First-principles data

Within GGA-PBE, rhombohedral ScAl5N6 (No. 146) is found to have a low-frequency dielectric constant of 10.1.
Within r²SCAN, Ga4AsSb3 (Amm2) (Amm2 order with 42% unlike pairs) is found to have a ΔH_f of -0.26 eV per atom.
monoclinic In6Se7 (No. 11) (biaxially strained by +0.8% in the (001) plane) was studied in r²SCAN, where its average volume per atom equals 26.6 A^3/atom. Measurements on unstrained In6Se7 (P21) find a volume of 25.55 Å³/atom (diffraction).
cubic ordered Sn0.25Si0.75C (No. 215) was studied in GGA-PBE, where its calculated minimum direct band gap equals 1.798 eV.
Within GGA-PBE, orthorhombic W2MoO9 (No. 65) (biaxially strained by +3.6% in the (001) plane) is found to have a ΔE vs. the undeformed cell of 49.99 meV per atom and a mean in-plane stress (negative in compression) of 13.62 GPa.
monoclinic NaP2SbSe6 (No. 5) was studied in DFT-LDA (remark: doubtful: it includes the strain energy of another functional's geometry), where its ΔH_f equals -0.30 eV per atom.
trigonal ordered InP0.5As0.5 (No. 156) (biaxially strained by +3% in the (0001) plane) was studied in GGA-PBEsol (remark: doubtful: differences from other cells or methods may come from unequal k-meshes, smearings or other settings; without LO-TO splitting), where its highest-frequency Γ mode without LO–TO splitting equals 311 cm^-1.
orthorhombic KLaZr2O6 (No. 25) (at 6 gigapascals) was studied in MACE-MPA-0 (machine-learned potential), where its average volume per atom equals 14.2 A^3/atom.
hexagonal TaP (tantalum phosphide) (No. 187) was studied in DFT-LDA, where its average volume per atom equals 15.2 A^3/atom.
Within Stillinger-Weber (force field), rhombohedral HgZnSSe (No. 160) is found to have a wavenumber of the lowest-lying optical phonon at the Brillouin zone centre (negative if imaginary) of 74.99 cm^-1.
monoclinic BiSbS3 (No. 12) was studied in PBE+D3(BJ), where its average volume per atom equals 24.4 A^3/atom.
trigonal CdZrCSe (No. 156) (uniaxial [0001] strain of +2%, laterally clamped) was studied in HSE, where its calculated minimum direct band gap equals 1.724 eV.